First-principles data

Fe1 Mn1 Ni2 (P4/mmm), -3% biaxial strain in the (001) plane
functional: DFT-PBE
net magnetic moment μ: 0.00 μ_B/atom

double perovskite Ba2CoMoO6, at 4.5 GPa
functional: DFT-PBEsol
net magnetic moment μ: 0.30 μ_B/atom

A15 V3Al, spins ferromagnetic
functional: r2SCAN+rVV10
net magnetic moment μ: 0.47 μ_B/atom

Co3 Cu3 Mn1 Nb1 (P-4m2)
functional: BLYP
net magnetic moment μ: 0.63 μ_B/atom

Ag1 Hf1 Ni1 O4 (Imma)
functional: DFT-r2SCAN
net magnetic moment μ: 0.14 μ_B/atom

NaLiNi2O4 (P2/m)
functional: DFT-PBE
net magnetic moment μ: 0.25 μ_B/atom

MnGa2S4 (manganese thiogallate), sheet, +0.75% biaxial strain in its plane
functional: DFT-PBE
net magnetic moment μ: 0.63 μ_B/atom

CoCuAl2 (Fm-3m), on the lattice of RhCuAl2
functional: DFT-PBE
net magnetic moment μ: 0.00 μ_B/atom

RbK2MnF5 (P4/mbm)
functional: PBE+U
net magnetic moment μ: 0.56 μ_B/atom

Cr1 Li1 Na3 O4 (P-1)
functional: DFT-r2SCAN
net magnetic moment μ: 0.22 μ_B/atom

Fe1 Ni1 (P-6m2)
functional: revPBE
net magnetic moment μ: 1.58 μ_B/atom
measured: Fe1 Ni1 (alloy, Fm-3m): saturation moment per atom = 1.64 μB (magnetic induction)

Co1 Cu1 Pt1 (I4mm)
functional: DFT-PBE
net magnetic moment μ: 0.71 μ_B/atom

MgVPBr (P4/mmm)
functional: DFT-PBE
net magnetic moment μ: 0.00 μ_B/atom

Fe1 K1 Se2 (C2/c), +2% biaxial strain in the (001) plane
functional: DFT-PBEsol
net magnetic moment μ: 0.00 μ_B/atom

B2 MnNi (Pm-3m)
functional: DFT-PBE
net magnetic moment μ: 2.21 μ_B/atom

VOCl (vanadium(III) oxychloride) (Pmmn), +0.75% biaxial strain in the (001) plane
functional: r2SCAN+D3(BJ)
net magnetic moment μ: 0.67 μ_B/atom